According to SOGGA, Ba2Zn4Bi3P (C222, no. 21) ((001) plane strained biaxially by +3%, remaining dimensions unchanged) (remark: doubtful) has an average DOS within approximately ±0.2 eV of the Fermi level of 0.247 states/eV per atom and an energy relative to the unstrained structure of 16.05 meV atom⁻¹.

At the hybrid DFT (HSE06) level, LiSbTe2 (P4mm, no. 99) shows a formation energy of -0.5 eV/atom.

According to PBEsol+D3(BJ)-ATM, RbTaF6 (Fm-3m, no. 225) has a static k value of 4.

According to B3LYP, BaTiAs2O8 (P-3, no. 147) has a calculated band gap of 4.9 eV.

At the DFT (r2SCAN) level, TaPt5 (Cmmm) (at 2 GPa) shows an a-axis lattice constant of 3.923 Å, a b-axis lattice constant of 11.81 Å, a c-axis lattice parameter of 3.998 Å, a ρ_calc of 20.74 g/cc, an average distance from each atom to its closest neighbor of 2.733 Å and a d_min(Ta–first shell) of 2.712 Å.

According to EAM (force field), Fe6CoNi3 (Amm2, no. 38) has a Debye characteristic temperature from elastic data of 345.1 K.

At the DFT-PBEsol level, rock-salt BaO (Fm-3m, no. 225) (-1.2% (001) biaxial strain) shows a volume of 20 A^3/atom.

At the SCAN+rVV10 level, Cd2Hg2ZnSe5 (R3m, no. 160) (remark: doubtful: it includes the strain energy of another functional's geometry) shows a formation energy of -0.5 eV/atom.

At the SevenNet-l3i5 (machine-learned potential) level, MnFe2Si (Fm-3m) shows a lowest optical phonon frequency at Γ (imaginary shown as negative) of 158.3 cm-1.

At the DFT-PBEsol level, BeZn3SeTe2S (Pmm2, no. 25) shows a calculated band gap of 1.2 eV.

At the r2SCAN+SOC level, Rh2CuSn (P4/mmm, no. 123) shows a volume of 15 A^3/atom. Experiment gives Rh2CuSn (Fm-3m) a volume of 14.51 Å³/atom (diffraction).

At the DFT (r2SCAN) level, Ga5P2As2Sb (R3m) (-0.5% biaxial strain in the (10-10) plane) shows an a-axis lattice constant of 4.015 Å, a c-axis lattice parameter of 48.99 Å, a ρ_calc of 4.989 g/cc, an average distance from each atom to its closest neighbor of 2.412 Å, a d_min(Ga–first shell) of 2.342 Å and a maximum distance from Ga to its first-shell neighbors of 2.631 Å.